Computed values

Within HSE06, Al4SnSiSe2 (space group I-4) is found to have an E_f of -0.33 eV/atom.
monoclinic Ba2CPNIBr (space group Pm) was studied in r2SCAN, where its E_f equals -1.44 eV/atom.
Within LAK, tetragonal VAgCd2 (space group P4/mmm) is found to have an E_f of 0.15 eV/atom.
trigonal CsGeSbBr6 (space group P312) was studied in MACE-MPA-0 (machine-learned potential), where its stiffness matrix element C44 equals 3.93 GPa, its ν (Hill average) equals 0.330, its longitudinal wave velocity of the polycrystalline aggregate equals 2.192 km s⁻¹, its speed of sound (shear waves, polycrystal) equals 1.104 km s⁻¹ and its Debye temperature from elastic wave velocities equals 104.7 K.
tetragonal CO2 (space group P4_2/mnm) (3 GPa) was studied in r²SCAN+D3(BJ) (remark: without LO-TO splitting), where its highest optical phonon frequency at Γ equals 2377 1/cm. Experiment gives CO2 (alpha-CO2 (cubic), Pa-3) a highest zone-centre phonon of 2344 cm⁻¹ (film, 65 K, infrared transmission spectroscopy).
Within PBEsol, orthorhombic CaInSn4 (space group Immm) is found to have a reflectance (589 nm) of 77.89 %, an index of refraction n for 589 nm light of 1.959, an extinction coefficient k at 589 nm of 5.166, an index of refraction n for 193 nm light of 0.416 and an extinction coefficient k at 193 nm of 2.047.
ZrI2 (space group R3m) was studied in r²SCAN+D3(BJ), where its atomic volume equals 30.9 Å³/atom. As measured, ZrI2 (P21/m) has a volume of 31.61 Å³/atom (diffraction).
Within PBEsol, monoclinic Co2Ir3NiAl6 (space group Pm) (lattice fixed to that of Co2Cu3NiAl6) is found to have a net magnetization of 0.05 μB/atom.
Within PBE, η-Nb3Ni2Si is found to have a max. atomic spin moment m_s of 0.000 μ_B.
Within r²SCAN+SOC, orthorhombic LiMgLa2Ru2Si4 (space group C222) (biaxially strained by +3% in the (001) plane) is found to have an average DOS within approximately ±0.2 eV of the Fermi level of 0.732 states/eV per atom, an energy relative to the unstrained structure of 17.63 meV per atom and an average in-plane stress (tensile positive) of 4.790 GPa.
PdNi4Ag (space group F-43m) (on the lattice of PdCu4Ag) was studied in TPSS, where its net magnetization equals 0.37 μB/atom.
rhombohedral CdBeSSe (space group R3m) was studied in r2SCAN, where its E_f equals -0.80 eV/atom.
Within GW (G₀W₀@HSE06), triclinic Nb2O5 (space group P-1) (12 GPa) is found to have a calculated energy gap of 3.75 eV. In experiments on Nb2O5 (phase not stated), the band gap is 3.4 eV (n-type).
tetragonal ordered In0.75Ga0.25As (space group I4/mmm) (biaxially strained by -0.8% in the (001) plane) was studied in r2SCAN, where its average DOS within approximately ±0.2 eV of the Fermi level equals 0.533 states/eV per atom, its energy relative to the unstrained structure equals 1.680 meV per atom and its average in-plane stress (tensile positive) equals -1.448 GPa.
Within HSE06, hexagonal Zr2S (space group P6_3/mmc) (2.5 GPa) is found to have an atomic volume of 19.8 Å³/atom.
Within HSE06, monoclinic ordered Sn2PbS1.5Te1.5 (space group Pm) is found to have a calculated lowest direct bandgap of 0.319 eV.
Within AM05, Ag12CuIn3 (space group P4/mmm) (remark: doubtful: it includes the strain energy of another functional's geometry) is found to have an E_f of -0.02 eV/atom.
D022 TaAl3 (space group I4/mmm) was studied in mBEEF, where its calculated energy gap equals 0.00 eV. In the lab, it shows a band gap of 0 eV (metallic, no gap).
Within r2SCAN, monoclinic FrK2AgAu2Bi2 (space group C2/m) is found to have a cell parameter a of 10.89 Å, a b of 6.547 Å, a unit-cell edge length c of 8.384 Å, a mass density of 7.457 g/cc, a mean NN distance of 3.132 Å and an interaxial angle β in the conventional cell of 114.6 degrees.
rhombohedral SnSi8C (space group R3m) (under uniaxial strain of -1.6% in the [11-20] direction) was studied in HSE06, where its calculated energy gap equals 0.00 eV.
Within rSCAN, hexagonal IrNi3SiGe (space group P-6m2) is found to have an E_f of -0.25 eV/atom.
rhombohedral LaCrO3 (space group R-3c) (biaxially strained by -3% in the (10-10) plane) was studied in PBEsol, where its atomic volume equals 11.0 Å³/atom. As measured, unstrained LaCrO3 (R-3c) has a volume of 11.79 Å³/atom (diffraction).
Ga2Se3 (space group P61) (+1% biaxial strain in the (10-10) plane) was studied in SG4, where its calculated energy gap equals 0.92 eV. Experimentally, unstrained Ga2Se3 (phase not stated) has a band gap of 2.0 eV.
Within PET-OMat-S (machine-learned potential), HgCd6S7 (space group R3m) is found to have an incompressibility of 53 GPa.